When Ga4InSb5 (space group R3m, rhombohedral) (-1% biaxial strain parallel to (0001)) is calculated with PET-OMat-S (machine-learned potential), the cell volume per atom is 30.8 Å³/atom.
We ran r2SCAN+D3(BJ)-ATM on Bi2O3 (space group Fdd2) and found that its cell volume per atom is 17.2 Å³/atom. When Bi2O3 (P-421c) is measured, the volume is 16.91 Å³/atom (diffraction).
We ran PET-OMat-S (machine-learned potential) on Al2NP (space group P3m1, trigonal) (remark: without LO-TO splitting) and found that its ω_max(Γ) is 626 cm^-1.
When La2CoP2Se (space group P-6m2) is calculated with PBEsol, the D(E) averaged from about 0.2 eV below to about 0.2 eV above E_F is 0.971 states/eV per atom, the electron spin polarization in an energy window around E_F is -94.14 % and the largest atomic spin magnetic moment is 2.145 μB.